* orthorhombic ZnZr2NiIn (Cmmm), at p = 2.5 GPa: GGA-PBE a-axis lattice constant 10.19 angstrom, b-axis length 10.32 angstrom, lattice parameter c 3.435 angstrom, theoretical density 7.751 g/cc, average distance from each atom to its closest neighbor 2.621 angstrom, minimum distance from Zr to its nearest neighbors 2.585 angstrom
* ZrSSe, 2D sheet: DFT-LDA ionization potential 5.92 eV
* orthorhombic Ga2B3P5 (Imm2), under uniaxial strain of +2.4% in the [001] direction: GGA-PBEsol (remark: doubtful: the gap is so narrow that the bands may be crossed or inverted) calculated E_g 0.08 eV
* monoclinic PtNi7Si8 (Cm), at p = 5 GPa: GGA-PBE D(E) averaged from about 0.4 eV below to about 0.4 eV above E_F 0.287 states/eV per atom
* W2Mo2S3Se5 (P3m1): HSE06 hybrid DFT calculated smallest direct gap 1.550 eV
* L12 TiPd3: GGA-PBE VRH shear modulus G 89.29 GPa, aggregate Young's modulus Y (VRH) 229.9 GPa, elastic stiffness coefficient c11 266.7 GPa, elastic stiffness coefficient c12 137.1 GPa, elastic stiffness coefficient c44 110.7 GPa, directionally averaged bare plasma frequency 2.572 eV
* hexagonal ordered W0.5Mo0.5Se2 (P-6m2), biaxially strained by +2% in the (0001) plane: PBE+D3(BJ) a-axis lattice constant 3.345 angstrom, lattice parameter c 12.66 angstrom, theoretical density 8.063 g/cc, average distance from each atom to its closest neighbor 2.545 angstrom, minimum distance from Mo to its nearest neighbors 2.541 angstrom, longest Mo–X distance (X = first-shell neighbor) 2.541 angstrom
* L1₁-ordered PtCu, under biaxial strain of +1% in the (0001) plane, other dimensions fixed: GGA-PBEsol (remark: doubtful) D(E) averaged from about 0.2 eV below to about 0.2 eV above E_F 0.441 states/eV per atom
* monoclinic InSc2BN4 (Cm), biaxially strained by +0.75% in the (010) plane: GGA-PBEsol electron band mass 0.19 m_e
* WMo3S8 (Pmm2): rev-vdW-DF2 mean atomic volume 17.9 A^3/atom
* rhombohedral CoFe (R-3m): GGA-PBEsol mean Fermi speed 2.758 10⁵ m/s, largest on-site spin moment 2.361 μ_B, relative energy E_rel (reference: Cmmm structure) 63.55 meV/atom; vs expt.: CoFe (Pm-3m): ordered moment = 2.8 μB (for Fe, ordered alloy, approximate, neutron diffraction and magnetization)
* hexagonal MnBi (P6_3/mmc), biaxially strained by +1.2% in the (0001) plane: GGA-PBEsol a-axis lattice constant 4.262 angstrom, lattice parameter c 5.577 angstrom, theoretical density 9.989 g/cc, average distance from each atom to its closest neighbor 2.808 angstrom, minimum distance from Mn to its nearest neighbors 2.789 angstrom, longest Mn–X distance (X = first-shell neighbor) 2.828 angstrom; vs expt.: unstrained MnBi (NiAs type, P63/mmc): a = 4.3, c = 6.1 Å; unstrained MnBi (NiAs type, P63/mmc): density = 9040 kg/m³
* cubic SrSnO3 (Pm-3m): rSCAN mean atomic volume 13.4 A^3/atom; vs expt.: SrSnO3 (Pnma): volume = 13.13 Å³/atom (diffraction)
* monoclinic PtNi3 (C2/m), under uniaxial strain of +1% in the [010] direction: GGA-PBE D(E) averaged from about 0.2 eV below to about 0.2 eV above E_F 1.633 states/eV per atom, spin polarization near the Fermi level -68.81 %, largest on-site spin moment 0.700 μ_B, strain energy 0.681 meV/atom, uniaxial normal stress (compression negative) 1.849 GPa
* monoclinic Mn2Ge2Se3Te (Pm), ε = -2.4% along [100], all other strain components zero: rev-vdW-DF2 average distance from each atom to its closest neighbor 2.683 angstrom, minimum distance from Se to its nearest neighbors 2.632 angstrom, longest Se–X distance (X = first-shell neighbor) 3.013 angstrom
* monoclinic Ag2Ni3Sn2 (Cm), biaxially strained by -4.5% in the (010) plane: GGA-PBEsol longest Ag–X distance (X = first-shell neighbor) 3.250 angstrom, ε_zz (z normal to the (010) plane) 5.477 %
* Nb2CN (P3m1), -1% uniaxial strain along [1-100]: GGA-PBE mean atomic volume 13.7 A^3/atom
* HfTiNb2N4 (P2/m), +0.75% biaxial strain in the (001) plane: GGA-PBE D(E) averaged from about 0.2 eV below to about 0.2 eV above E_F 0.420 states/eV per atom, strain energy 1.640 meV/atom, average in-plane stress (tensile positive) 3.362 GPa
* rhombohedral MgCd2Zn2S5 (R3m): GGA-PBE Debye temperature (elastic) 278.7 K
* monoclinic CsBi (P2_1/c), under +4.5% shear between [001] and [010]: r2SCAN meta-GGA (remark: doubtful: the cell may not be fully relaxed) electron band mass 0.55 m_e
* VSeTe, 2D sheet: GGA-PBE CBM depth below vacuum 5.05 eV
* rhombohedral KLiTa2O6 (R32), at p = 4.5 GPa: GGA-PBE mean atomic volume 11.8 A^3/atom
* cubic pyrochlore Y2Ge2O7, under uniaxial strain of +2.4% in the [111] direction: r2SCAN meta-GGA hole effective mass (harmonic mean over directions) 1.630 m_e, strain energy 5.440 meV/atom, uniaxial normal stress (compression negative) 6.707 GPa
* Sr3BaHF7 (Amm2): GGA-PBEsol formation energy -3.48 eV per atom
* orthorhombic Ti2VWSi8 (C222): GGA-PBEsol D(E) averaged from about 0.4 eV below to about 0.4 eV above E_F 0.360 states/eV per atom
* hexagonal In2B2N3As (P-6m2): DFT-LDA formation energy 0.48 eV per atom
* orthorhombic ScFeRh (Imma): PET-OMat-S (machine-learned potential) bulk modulus 109 GPa
* gamma-Ag5Zn8, under uniaxial strain of +1.5% in the [111] direction: CHGNet 0.3.0 (machine-learned potential) strain energy 0.421 meV/atom, uniaxial normal stress (compression negative) 0.550 GPa
* tetragonal Ti2Fe4SnC (P4/mmm): GGA-PBEsol DOS(E_F) 0.197 states/eV per atom
* trigonal In3GaSe3S (P3m1): PET-OMat-S+D3(BJ) (machine-learned potential) formation energy -0.52 eV per atom
* orthorhombic ScLuAl2O6 (Pmma), at p = 4 GPa: PET-OMAD-S (machine-learned potential) mean atomic volume 9.5 A^3/atom
* TiSiC2 (P63mc): PET-OMat-S (machine-learned potential) lowest Γ-point phonon frequency excluding acoustic modes (imaginary reported as negative) 87.13 cm^-1